Computed values

Q: What does r²SCAN+D4 give for LiAg3 (Pm-3m)?
A: The N(E) within ~0.4 eV of EF is 0.306 states/eV per atom.

Q: What does PBE give for L12 MgAg3 (Pm-3m) (-2.4% biaxial strain in the (001) plane)?
A: The calculated energy gap is 0.00 eV.

Q: What does PBE give for ordered In0.5Al0.5N (P3m1)?
A: The V/N is 13.2 Å³/atom.

Task: estimate the PBEsol result for Y2BiAs (P4/mmm).
Answer: N(E) within ~0.4 eV of EF 0.129 states/eV per atom, Voigt–Reuss–Hill shear modulus 41.52 GPa, polycrystalline Young's modulus (Hill) 103.8 GPa, highest Gamma-point phonon wavenumber of the calculated cell 192.3 cm-1, energy relative to the composition-weighted average of YAs and YBi in their Fm-3m forms 91.28 meV per atom and VRH Poisson's ratio 0.251

Q: What does PBEsol give for L12 PdAu3 (Pm-3m)?
A: The Voigt–Reuss–Hill shear modulus is 27.79 GPa, the polycrystalline Young's modulus (Hill) is 79.32 GPa, the highest Gamma-point phonon wavenumber of the calculated cell is 173.7 cm-1, the ΔE_mix vs. Fm-3m Pd and Fm-3m Au is -70.76 meV per atom, the VRH Poisson's ratio is 0.427 and the longitudinal wave velocity of the polycrystalline aggregate is 3.511 km/s.

Q: What does r2SCAN give for LaHg2 (P6/mmm)?
A: The V/N is 26.7 Å³/atom.
In the lab, LaHg2 (P6/mmm) shows a volume of 25.83 Å³/atom (diffraction).

Task: estimate the PET-OMat-S (machine-learned potential) result for VCoSi (F-43m) (remark: without LO-TO splitting).
Answer: highest Γ-point phonon frequency 356 cm-1

Task: estimate the WC result for α-dilithium oxide (+1.5% shear strain between [001] and [110]) (remark: without LO-TO splitting).
Answer: highest Γ-point phonon frequency 543 cm-1
Experimentally, unstrained Li2O (antifluorite, Fm-3m) has a highest zone-centre phonon of 520 cm⁻¹ (powder, Raman spectroscopy).

Task: estimate the r2SCAN result for Y2C (R-3m) (-1.5% uniaxial strain along [0001]).
Answer: minimum optical phonon frequency ω_min at the Γ point (imaginary modes negative) 129.8 cm-1

Task: estimate the PBEsol result for c-boron nitride (+1% biaxial strain in the (110) plane).
Answer: electron effective mass 0.38 m0

Q: What does HSE06 give for antifluorite dimagnesium germanide (Fm-3m) (at 3 GPa)?
A: The calculated lowest direct bandgap is 2.101 eV.
Experiment gives Mg2Ge (Fm-3m) at ambient pressure a smallest direct gap of 1.64 eV.

Task: estimate the PBEsol result for ZnTe (F-43m).
Answer: V/N 27.9 Å³/atom
As measured, it has a volume of 28.22 Å³/atom (diffraction).

Task: estimate the PBEsol result for Ca2PI (R-3m).
Answer: V/N 28.6 Å³/atom
When Ca2PI (R-3m) is measured, the volume is 29.75 Å³/atom (diffraction).

Q: What does PBEsol give for AuAlGa (F-43m) (1 + 1 superlattice) (remark: doubtful)?
A: The electron-phonon resistivity at 300 K is 7.3 uOhm cm.

Q: What does PBEsol give for half-Heusler YNiSb (at 3 GPa)?
A: The low-frequency dielectric constant is 20.7.

Task: estimate the RPBE result for W2IrPt (Pmm2).
Answer: N(E) within ~0.2 eV of EF 0.478 states/eV per atom and average Fermi velocity 5.478 10⁵ m/s